Simulation summary

At the RPBE level, Y2Sc2InN5 (space group R3m) (-1.5% uniaxial strain along [0001]) shows a CBM effective mass of 0.35 m₀.

According to RPBE, Ge₂HfN₄O₂Si (space group P1, #1) has a CBM effective mass of 0.45 m₀.

At the DFT-PBEsol level, Ge₃Hf₃N₈ (space group Pm, #6) shows a CBM effective mass of 0.41 m₀.

According to AM05, HfO₆Pb₂Ti (space group P4mm, #99) (+1.5% biaxial strain in the (100) plane, other dimensions held) has a CBM effective mass of 0.49 m₀.

At the DFT-PBE level, GaInO₆Zn₃ (space group R3m, #160) (-3% uniaxial strain along [0001]) shows a CBM effective mass of 0.18 m₀. As measured, unstrained GaInO6Zn3 (R-3m) has an electron mass of 0.2 m_e (Seebeck coefficient against carrier density).

At the GLLB-SC level, Zr2SiGe3N8 (space group Cm) shows a CBM effective mass of 0.19 m₀.

At the DFT-PBEsol level, InAl2As2Sb (space group Imm2) (-2% uniaxial strain along [001]) shows a CBM effective mass of 0.06 m₀.

According to DFT-PBE, Al₃As₂P (space group P3m1, #156) has a CBM effective mass of 0.33 m₀.

According to DFT (LDA), CdPbSSe (space group P3m1, #156) has a CBM effective mass of 0.36 m₀.

According to rev-vdW-DF2, a nanosheet of SSeSn (remark: doubtful) has a CBM effective mass of 0.35 m₀.

According to DFT-PBEsol, a nanosheet of BiSbSeTe₂ (+0.8% uniaxial strain in its plane, at right angles to a shortest lattice vector) has a CBM effective mass of 0.09 m₀.

At the DFT-PBEsol level, theta-Al₂O₃ shows a CBM effective mass of 0.37 m₀.

At the revPBE level, Li₂NbO₆Ta (space group R3̄, #148) (-0.5% uniaxial strain along [11-20]) (remark: doubtful: the result may have an error that comes from the set-up or the analysis) shows a CBM effective mass of 0.61 m₀.

At the PBE+D3(BJ) level, H₄O₃Sr (space group Pmc2₁, #26) (+1.6% biaxial strain in the (100) plane, other dimensions held) shows a CBM effective mass of 0.48 m₀.

At the DFT-PBE level, KSrHfBiO6 (space group F-43m) (+1.5% biaxial strain in the (111) plane) (remark: doubtful) shows a CBM effective mass of 0.28 m₀.

According to PBE+D3(BJ), Bi₂Te₃ (space group R3̄m, #166) (-2.25% biaxial strain in the (0001) plane, other dimensions held) (remark: doubtful: the gap is so narrow that the bands may be inverted) has a CBM effective mass of 0.08 m₀. Experiment gives unstrained Bi2Te3 (tetradymite, R-3m) an electron mass of 0.58 m_e (density-of-states).